Computed values

HSE gives Y₃GeO₇ (C222₁) an electronic permittivity of 4.59, a refractive index of 2.14, a birefringence of 0.507, a reflectance below the gap of 0.132 and an electronic polarisability of 18.0 Å³ per formula unit.
r2SCAN and r2SCAN+rVV10 predicts that RhSF (P3m1) has an electronic permittivity of 8.77, an ionic permittivity of 4.52, a refractive index of 2.96, a birefringence of 1.320, a reflectance below the gap of 0.245 and an electronic polarisability of 7.71 Å³ per formula unit.
r²SCAN gives Bi₄Ge₃O₁₂ (I4̄3d) an electronic permittivity of 4.20, an ionic permittivity of 11.3, a refractive index of 2.05, a birefringence of 0.000, a reflectance below the gap of 0.118 and an electronic polarisability of 36.1 Å³ per formula unit. In experiments on Bi4Ge3O12 (I-43d), the electronic permittivity is 4.335 (cubic eulytite, single crystal, 300 K, IR reflectivity) and the refractive index is 2.15 (undoped).
HSE predicts that Ca4MnO5 (I4/m) has an electronic permittivity of 3.56, a refractive index of 1.89, a birefringence of 0.011, a reflectance below the gap of 0.094 and an electronic polarisability of 14.5 Å³ per formula unit.
r2SCAN and r2SCAN+rVV10 gives CdC₂H₃PO₃·H₂O (Pmn2₁) an electronic permittivity of 2.80, an ionic permittivity of 3.57, a refractive index of 1.67, a birefringence of 0.102, a reflectance below the gap of 0.064 and an electronic polarisability of 11.6 Å³ per formula unit.
r2SCAN and r2SCAN+rVV10 gives Ba3LaInS6 (R-3c) an electronic permittivity of 5.42, an ionic permittivity of 9.46, a refractive index of 2.33, a birefringence of 0.107, a reflectance below the gap of 0.159 and an electronic polarisability of 42.8 Å³ per formula unit.
r2SCAN and r2SCAN+rVV10 predicts that Ba3Sr2CaS6 (C2/m) has an electronic permittivity of 4.46, an ionic permittivity of 7.38, a refractive index of 2.11, a birefringence of 0.008, a reflectance below the gap of 0.128 and an electronic polarisability of 44.6 Å³ per formula unit.
HSE predicts that MgPdTeO6 (P-31c) has an electronic permittivity of 4.65, a refractive index of 2.16, a birefringence of 0.470, a reflectance below the gap of 0.134 and an electronic polarisability of 13.2 Å³ per formula unit.
r2SCAN and r2SCAN+rVV10 gives C₆H₁₂Cl₂GeSe₂ (Cmc2₁) an electronic permittivity of 3.68, an ionic permittivity of 2.28, a refractive index of 1.92, a birefringence of 0.464, a reflectance below the gap of 0.099 and an electronic polarisability of 30.7 Å³ per formula unit.
r²SCAN predicts that Na₃Al(HPO₄)(PO₄)(OH) (C2/m) has an electronic permittivity of 2.33, an ionic permittivity of 4.90, a refractive index of 1.52, a birefringence of 0.032, a reflectance below the gap of 0.043 and an electronic polarisability of 13.7 Å³ per formula unit.
HSE gives C4H9NaO7 (P-1) an electronic permittivity of 2.27, a refractive index of 1.51, a birefringence of 0.222, a reflectance below the gap of 0.041 and an electronic polarisability of 13.5 Å³ per formula unit.
r²SCAN predicts that YCuS₂ (P2/m) has an electronic permittivity of 7.49, an ionic permittivity of 6.53, a refractive index of 2.74, a birefringence of 0.112, a reflectance below the gap of 0.216 and an electronic polarisability of 13.3 Å³ per formula unit.
r²SCAN gives CsGaH₄ (Pnma) an electronic permittivity of 2.60, an ionic permittivity of 2.98, a refractive index of 1.61, a birefringence of 0.016, a reflectance below the gap of 0.055 and an electronic polarisability of 9.62 Å³ per formula unit.
HSE gives YAgO2 (R-3m) an electronic permittivity of 4.19, a refractive index of 2.05, a birefringence of 0.049, a reflectance below the gap of 0.118 and an electronic polarisability of 8.11 Å³ per formula unit.
HSE predicts that NdTm₃S₆ (P2₁/m) has an electronic permittivity of 6.04, a refractive index of 2.46, a birefringence of 0.036, a reflectance below the gap of 0.178 and an electronic polarisability of 34.3 Å³ per formula unit.
r2SCAN and HSE06 predicts that AlRuF₆ (R3̄) has an electronic permittivity of 2.42, an ionic permittivity of 2.54, a refractive index of 1.56, a birefringence of 0.008, a reflectance below the gap of 0.047 and an electronic polarisability of 7.01 Å³ per formula unit.
r2SCAN and r2SCAN+rVV10 predicts that CdBeTe₂ (Cm) has an electronic permittivity of 7.35, an ionic permittivity of 2.52, a refractive index of 2.71, a birefringence of 0.084, a reflectance below the gap of 0.213 and an electronic polarisability of 18.1 Å³ per formula unit.
HSE predicts that YSbO₄ (P1̄) has an electronic permittivity of 3.83, a refractive index of 1.96, a birefringence of 0.049, a reflectance below the gap of 0.105 and an electronic polarisability of 8.69 Å³ per formula unit.
r²SCAN gives ZnScAlS₄ (Imma) an electronic permittivity of 6.39, an ionic permittivity of 6.82, a refractive index of 2.53, a birefringence of 0.052, a reflectance below the gap of 0.187 and an electronic polarisability of 20.8 Å³ per formula unit.
HSE gives SrCu2S2 (Pnma) an electronic permittivity of 6.76, a refractive index of 2.60, a birefringence of 0.100, a reflectance below the gap of 0.197 and an electronic polarisability of 14.1 Å³ per formula unit.
r2SCAN and r2SCAN+rVV10 gives Ni2In-type Rb2S (P63/mmc) an electronic permittivity of 3.52, an ionic permittivity of 10.2, a refractive index of 1.88, a birefringence of 0.045, a reflectance below the gap of 0.093 and an electronic polarisability of 10.4 Å³ per formula unit.
HSE predicts that Ba₂SiTe₄ (P2₁/m) has an electronic permittivity of 6.29, a refractive index of 2.51, a birefringence of 0.081, a reflectance below the gap of 0.185 and an electronic polarisability of 39.5 Å³ per formula unit.
r²SCAN predicts that SrY₂O₄ (Fd3̄m) has an electronic permittivity of 3.49, an ionic permittivity of 9.52, a refractive index of 1.87, a birefringence of 0.000, a reflectance below the gap of 0.092 and an electronic polarisability of 12.7 Å³ per formula unit.
HSE gives CuRhSnS₄ (Imma) an electronic permittivity of 9.10, a refractive index of 3.02, a birefringence of 0.147, a reflectance below the gap of 0.252 and an electronic polarisability of 22.8 Å³ per formula unit.
r2SCAN+U and HSE06 gives CrHPO₃·2H₂O (P2₁2₁2₁) an electronic permittivity of 2.51, an ionic permittivity of 2.24, a refractive index of 1.59, a birefringence of 0.007, a reflectance below the gap of 0.051 and an electronic polarisability of 9.32 Å³ per formula unit.
HSE gives NaMg₄V₃O₁₂ (I4̄2d) an electronic permittivity of 3.34, a refractive index of 1.83, a birefringence of 0.069, a reflectance below the gap of 0.086 and an electronic polarisability of 23.6 Å³ per formula unit.
r²SCAN gives BiCd2O2(AsO4) (Cmc21) an electronic permittivity of 4.14, an ionic permittivity of 10.7, a refractive index of 2.04, a birefringence of 0.124, a reflectance below the gap of 0.116 and an electronic polarisability of 17.3 Å³ per formula unit.
r2SCAN and r2SCAN+rVV10 predicts that Ba2CaSnTe4 (P2/m) has an electronic permittivity of 7.64, an ionic permittivity of 15.4, a refractive index of 2.76, a birefringence of 0.137, a reflectance below the gap of 0.220 and an electronic polarisability of 49.3 Å³ per formula unit.
HSE gives BaSrPdO₃ (Imm2) an electronic permittivity of 4.69, a refractive index of 2.17, a birefringence of 0.253, a reflectance below the gap of 0.136 and an electronic polarisability of 12.9 Å³ per formula unit.
HSE predicts that HgBeTe₂ (I4̄2d) has an electronic permittivity of 8.82, a refractive index of 2.97, a birefringence of 0.137, a reflectance below the gap of 0.246 and an electronic polarisability of 19.1 Å³ per formula unit.
r2SCAN+U and HSE06 predicts that Mn₂Sn₃O₈ (C2/m) has an electronic permittivity of 3.63, an ionic permittivity of 6.16, a refractive index of 1.90, a birefringence of 0.120, a reflectance below the gap of 0.097 and an electronic polarisability of 18.8 Å³ per formula unit.
r²SCAN predicts that DyP₅ (P2₁/m) has an electronic permittivity of 11.6, an ionic permittivity of 1.96, a refractive index of 3.40, a birefringence of 0.187, a reflectance below the gap of 0.297 and an electronic polarisability of 22.7 Å³ per formula unit.